Crystal & Space group & System & Method & Remark & Result & measured \\
\hline
BeCu$_3$O$_5$Zn & Pmna, orthorhombic & - & r2SCAN+U & not an altermagnet & degree of spin polarisation of a current flowing in the best direction 0.00 %; maximum altermagnetic spin splitting 0.00 eV; average altermagnetic spin splitting 0.000 eV & - \\
CoMnO$_4$Zn$_2$ & Pm, monoclinic & - & r2SCAN+U & - & formation energy from the elements -1.64 eV/atom & - \\
K2NaMnH6 & Fm-3m & - & r2SCAN meta-GGA & - & magnetic moment per atom 0.40 Bohr magnetons per atom & - \\
LaNNi$_2$O$_5$ & P$\bar{1}$, triclinic & - & r2SCAN+U & - & largest atomic magnetic moment 1.62 μ_B; magnetic polarization J 0.00 T; energy advantage of parallel spin alignment over the best alternative arrangement -41 meV per magnetic atom & - \\
AlIr$_3$LiSn$_2$Ta$_3$ & Imm2, orthorhombic & - & r2SCAN meta-GGA & - & mean atomic volume 17.6 Å³/atom & - \\
As$_2$ReSc$_6$ & P$\bar{6}$2m, hexagonal & - & r2SCAN meta-GGA & - & calculated band-gap energy 0.00 eV & - \\
stannite CdCu$_2$S$_4$Sn & I$\bar{4}$2m, tetragonal & - & HSE06 hybrid DFT & - & calculated band-gap energy 1.09 eV & band gap = 1.45 eV \\
Be$_2$O$_8$P$_2$V & P2$_1$/c, monoclinic & - & r2SCAN+U & - & calculated density 3.18 g/cm3; energy above the convex hull of competing phases 30 meV/atom & - \\
FeIr6AlB & P4/nmm & - & a learned potential, on a structure that the potential relaxed and DFT didn't & - & volume of the MLFF-optimized structure without DFT optimization 13.31 Å³/atom; MLIP formation energy (MLIP-relaxed structure, no DFT relaxation) -0.226 eV/atom; ML-potential decomposition energy (negative if stable, structure relaxed by the potential and not by DFT) 76 meV/atom & - \\
Cs3Au3Bi2 & R-3m & - & HSE06 with spin-orbit coupling & - & relative weight of the Rashba component in the HSE06 conduction-band-edge spin texture 0.00 %; ΔE$_{valley}$ (VBM, HSE06) 0.000 meV; HSE06 lowest direct band gap minus fundamental band gap, both including spin–orbit coupling 0.37 eV & - \\
RhSbY & Pnma, orthorhombic & - & r2SCAN meta-GGA & - & mean atomic volume 21.2 Å³/atom & - \\
BiF$_7$Ru & Pnnm, orthorhombic & - & r2SCAN+rVV10 & - & largest atomic magnetic moment 1.12 μ_B; magnetic polarization J 0.00 T; energy advantage of parallel spin alignment over the best alternative arrangement -5 meV per magnetic atom & - \\
FeLaSi & P$\bar{6}$m2, hexagonal & - & r2SCAN meta-GGA & - & stabilisation of the most favourable collinear or non-collinear magnetic structure with respect to FM 92 meV per magnetic atom & - \\
AlLa$_2$N$_5$W & I4mm, tetragonal & - & r2SCAN meta-GGA & - & calculated density 7.23 g/cm3; energy above the convex hull of competing phases 263 meV/atom; crystal binding energy relative to isolated atoms 6.01 eV/atom; total DOS at the Fermi energy 0.12 per eV per atom & - \\
Zr4PtGa3 & Imm2 & (001) surface & r2SCAN meta-GGA & - & specific surface energy 1.43 J/m2 & - \\
O$_7$W$_2$Zr & C2/c, monoclinic & - & r2SCAN+rVV10 & - & calculated band-gap energy 0.00 eV & - \\